When orthorhombic Ti₂Pd₃ (No. 63) is calculated with MEAM (force field) (remark: doubtful), the mean atomic volume is 15.3 A^3/atom. As measured, Ti2Pd3 (Cmcm) has a volume of 15.33 Å³/atom (diffraction). We ran r²SCAN on Ti3Nb (Amm2) and found that its mean atomic volume is 17.4 A^3/atom. When TaNb2Ge2 (P4/mbm) is calculated with PET-OMAD-S (machine-learned potential), the mean atomic volume is 16.3 A^3/atom. We ran SevenNet-l3i5 (machine-learned potential) on tetragonal Hf₄CrN₄ (No. 87) and found that its mean atomic volume is 12.3 A^3/atom. When monoclinic Cu₃Ag (No. 12) is calculated with r²SCAN, the mean atomic volume is 13.0 A^3/atom. We ran PET-OMat-S (machine-learned potential) on Fe3Co3Ni (I4mm) and found that its mean atomic volume is 11.4 A^3/atom. When Y3PtZn2 (P-3m1) is calculated with r²SCAN, the mean atomic volume is 21.9 A^3/atom. We ran GGA-PBEsol on trigonal BaSrMgH₆ (No. 156) and found that its mean atomic volume is 12.7 A^3/atom.